Computed values

Within PBEsol, Ti3AlC2 in P63/mmc (+1.5% uniaxial strain along [0001]) is found to have a lattice parameter along the a axis of 3.044 Å, a c lattice constant of 18.78 Å, a crystallographic density Dx of 4.290 g cm⁻³, a ⟨dNN⟩ of 2.223 Å, a smallest first-neighbour distance of aluminum of 2.916 Å and a maximum first-shell Al–neighbour separation r_max of 3.044 Å. Experiment gives unstrained Ti3AlC2 (312 MAX phase, P63/mmc) a density of 4.2 g/cm³. Experiment gives unstrained Ti3AlC2 (hexagonal MAX phase (312), P63/mmc) a = 3.072 Å (synchrotron powder XRD). GeSi₂ in I4̄m2 was studied in PBEsol, where its volume equals 21.0 Å³ per atom. ordered Cd₀.₅Zn₀.₅S in P4̄m2 was studied in PBE, where its volume equals 23.0 Å³ per atom. Al₇As₃PSb₃ in P1 was studied in PBEsol, where its directional harmonic mean hole mass ⟨1/mh*⟩⁻¹ equals 0.216 mₑ.